Calculated properties

orthorhombic Pb2TiSnO6 [Pmm2]
functional: PBE0
theoretical direct band gap: 4.130 eV

hexagonal AlN [P-6m2]
functional: HSE06@PBE
theoretical direct band gap: 2.766 eV
experimental value: AlN (F-43m): smallest direct gap 5.93 eV (film, spectroscopic ellipsometry)

cubic MgZnGa4O8 [F-43m]
functional: HSE06@PBE
theoretical direct band gap: 4.718 eV
experimental value: Zn0.5Mg0.5Ga2O4 (alloy, spinel, Fd-3m): optical gap 4.75 eV (single crystal, optical absorption)

w-BN [P63mc], under biaxial strain of -2.25% in the (0001) plane, other dimensions fixed
functional: GFN1-xTB (tight binding)
theoretical direct band gap: 9.364 eV
experimental value: BN (hexagonal layered, P63/mmc): smallest direct gap 6.36 eV (film, 300 K, photocurrent excitation spectroscopy)

6H-SiC [P63mc], started as P63mc (form 1)
functional: WC
theoretical direct band gap: 3.052 eV
experimental value: SiC (cubic, F-43m): smallest direct gap 6.0 eV (300 K)

CdI2-type HfS2, uniaxially strained by +1% along [11-20]
functional: HSE06@PBE
theoretical direct band gap: 2.781 eV

monoclinic GeSiO4 [C2]
functional: GLLB-SC
theoretical direct band gap: 7.673 eV

rhombohedral BiSb3Te6 [R3m], biaxially strained by -0.75% in the (0001) plane
functional: LDA
remark: doubtful: the gap is so narrow that the bands may be crossed or inverted
theoretical direct band gap: 0.015 eV
experimental value: unstrained BiSb3Te6 (alloy, R-3m): band gap 0.17 eV (FTIR absorption edge)